G0W0 with spin-orbit coupling predicts that BaBi₂O(BO₃)₂ (P6₃/m, #176) has a calculated band gap Eg of 3.82 eV.
DFT-r2SCAN predicts that Sc3AlSi2 (Immm) has an E_f of -0.72 eV per atom.
r2SCAN+rVV10 gives AgZnInSe₃ (Cm, #8) a net spin moment of 0.00 μB/atom.
Eliashberg theory (on r2SCAN's linear response, with PBEsol's spin-orbit correction) predicts that PdAuPb₄ (I422, #97) has a coherence length ξ of the defect-free superconductor from r2SCAN, with any correction for spin-orbit interaction of 144 nm, an electron–phonon coupling constant times mean square phonon energy of 36.4 meV² and an Allen-Dynes logarithmic average frequency ωln (r2SCAN, any SOC correction included) of 5.2 meV.
DFT-r2SCAN predicts that Cs₂SiSe₄ (C2/m, #12) has a cell volume per atom of 36.5 Å^3/atom. Experiment gives Cs2SiSe4 (C2/m) a volume of 35.12 Å³/atom (298 K, diffraction).
r2SCAN with spin-orbit coupling gives In₂GeS (P4̄m2, #115) a r2SCAN+SOC band gap of 0.07 eV.
rev-vdW-DF2 gives ZrSb (Cmcm, #63) an E_f of -0.73 eV per atom.
strained cells' levels (r2SCAN, without spin-orbit coupling) gives wurtzstannite Cu₂HgGeS₄ (temperature: 300, bands: hse06, carriers: holes, doping: 19) a deformation potential constant for holes of 2.1 eV.